According to r²SCAN, Ru2RhAl3 (Cmmm, No. 65) has a D_calc of 8.079 g/cm3, an avg. NN distance rNN of 2.570 Å, a cell length a of 4.214 Å, a b-axis length of 12.64 Å, a cell parameter along the c axis of 2.978 Å and an average distance from the Rh site to its 14 nearest neighbors of 2.753 Å.

At the MACE-MPA-0 (machine-learned potential) level, Li3Ag3In2Al4Se12 (I-4) shows an elastic stiffness constant C44 of 22.56 GPa, an ω_max(Γ) of the simulation cell of 354.2 cm⁻¹, a formation energy referenced to the I-4 phases of Ag3InAl2Se6 and Li3InAl2Se6 of 2.592 meV/atom, a Voigt-Reuss-Hill Poisson ratio ν_VRH of 0.318, a speed of sound (longitudinal, polycrystalline) of 3.700 km s⁻¹ and a polycrystalline transverse sound velocity of 1.911 km s⁻¹.

At the r²SCAN level, InAl5As3Sb3 (P3m1, No. 156) (-1.5% biaxial strain in the (11-20) plane) shows a volume per atom of 26.5 Å³/atom.

According to SevenNet-l3i5 (machine-learned potential), MgZr2Al (P4/mmm, No. 123) has an elastic stiffness constant C44 of 59.94 GPa, a Voigt-Reuss-Hill Poisson ratio ν_VRH of 0.365, a speed of sound (longitudinal, polycrystalline) of 4.939 km s⁻¹, a polycrystalline transverse sound velocity of 2.275 km s⁻¹ and a Debye characteristic temperature from elastic data of 278.2 K.

According to EAM (force field), Ta3Mo5 (P-4m2, No. 115) has a B0 of 244 GPa.

According to PBEsol, BaCu2GaS4 (I-42m, No. 121) (remark: doubtful) has a ρ(300 K) of 145.9 μΩ-cm.

At the PBEsol level, Y3Sc3AuSi2 (P-62m) (remark: without LO-TO splitting) shows a highest Γ-point phonon frequency of 270 cm⁻¹.

According to GAM, ZnSb2Se (R3m, No. 160) (remark: doubtful: it includes the strain energy of another functional's geometry) has a heat of formation of -0.15 eV per atom.

At the OFR2 level, Lu2ScInO (P4/mmm) shows a density of states within about 0.2 eV of the Fermi energy of 0.677 states/eV per atom.

According to PBEsol on HSE06 bands+SOC, ordered AlAs0.5Sb0.5 (R3m, No. 160) has an in-plane (ab) hole mobility at 300 K of 900.5 cm2/V·s, a hole mobility along the c axis at 300 K of 140.6 cm2/V·s, a μh along the stress axis at 300 K of 140.6 cm2/V·s and a 300 K mobility of holes averaged over directions perpendicular to the stress of 900.5 cm2/V·s.

According to MS-B86bl, ZrNbCr4 (F-43m, No. 216) has a density of states within about 0.2 eV of the Fermi energy of 0.613 states/eV per atom.

According to PBEsol, FeRh2In (P4/mmm, No. 123) (-3% uniaxial strain along [100]) has a density of states within about 0.2 eV of the Fermi energy of 0.788 states/eV per atom, a mean magnitude of the group velocity on the Fermi surface of 2.484 10⁵ m/s, a spin polarisation in the vicinity of the Fermi level of -67.97 %, a largest on-site spin moment of 3.226 μB, an elastic strain energy of 1.202 meV/atom and an applied uniaxial stress (σ > 0 for tension) of -1.281 GPa.

At the r²SCAN+D3(BJ)-ATM level, Rb3ScAl2Sb3H3 (R3, No. 146) shows an ω_max(Γ) of the simulation cell of 1634 cm⁻¹ and a formation energy referenced to the P3m1 phases of RbScSbH and RbAlSbH of 17.55 meV/atom.

At the PBEsol level, CaMgPd6 (P4/mmm) (remark: without LO-TO splitting) shows a highest Γ-point phonon frequency of 270 cm⁻¹.

According to PBEsol, Ti3TaAl2N2 (P3m1) has a calculated energy band gap of 0.00 eV.

At the PET-OMAD-S (machine-learned potential) level, Y2SSe2 (Immm, No. 71) (remark: without LO-TO splitting) shows a highest Γ-point phonon frequency of 275 cm⁻¹.

According to optB86b-vdW, LaIBr2 (Cmc21, No. 36) has a calculated energy band gap of 2.49 eV.

At the CHGNet 0.3.0 (machine-learned potential) level, zeta′-Au5Sn (+0.75% uniaxial strain along [0001]) shows a lowest optical-branch frequency at the BZ center (negative for an imaginary mode) of -27.36 cm⁻¹.

According to r²SCANh, SnSi11 (Pmm2) (on the lattice of GeSi11) has a calculated energy band gap of 0.70 eV.

At the MACE-MPA-0 (machine-learned potential) level, BaGa2PbO6 (R-3, No. 148) shows a volume per atom of 16.2 Å³/atom.

According to B3PW91, CdO (P3m1, No. 156) has a volume per atom of 16.6 Å³/atom. When CdO (Fm-3m) is measured, the volume is 12.94 Å³/atom (diffraction).

At the PBEsol level, zinc-blende ZnTe (+4.5% shear strain between [001] and [110]) shows a calculated energy band gap of 1.08 eV. As measured, unstrained ZnTe (F-43m) has a band gap of 2.39 eV (2 K).

According to r²SCAN, CsNaSn2Sb2 (P-3m1) has a density of states within about 0.2 eV of the Fermi energy of 0.459 states/eV per atom.

At the PBEsol+SOC level, anti-ThCr2Si2-type Gd2BiO2 (-2% biaxial strain in the (001) plane) shows a density of states within about 0.2 eV of the Fermi energy of 0.146 states/eV per atom, a largest on-site spin moment of 6.722 μB and a max. abs. orbital moment on a single atom of 0.032 μB.

According to HISS, Ti4RhCu (P4/mmm, No. 123) has a density of states within about 0.2 eV of the Fermi energy of 0.364 states/eV per atom.

According to r²SCAN, B5N4P (I-4, No. 82) (+0.8% uniaxial strain along [001]) has a calculated energy band gap of 3.47 eV.

According to r²SCAN, t-ZrO2 (at 15 GPa) has a volume per atom of 10.6 Å³/atom. As measured, ZrO2 (P42/nmc) at ambient pressure has a volume of 11.13 Å³/atom (diffraction).

According to HSE06, Sc3In3Ga2N8 (P2/m, No. 10) has a calculated energy band gap of 2.41 eV.

According to MS0, TiPtS3Se (P3m1) (+1.6% biaxial strain in the (0001) plane, other dimensions held) has a calculated energy band gap of 0.25 eV.

According to PBEsol, Hf3BN (R3m, No. 160) (remark: doubtful: the average over energy may be far from the value at the Fermi level itself, and can even change the other way) has a density of states within about 0.2 eV of the Fermi energy of 0.618 states/eV per atom.

At the SevenNet-l3i5 (machine-learned potential) level, Ba2Zn2SiPb (Amm2) shows a volume per atom of 30.9 Å³/atom.

According to HSE06, Al4SbBi3 (P-43m, No. 215) has a heat of formation of -0.09 eV per atom.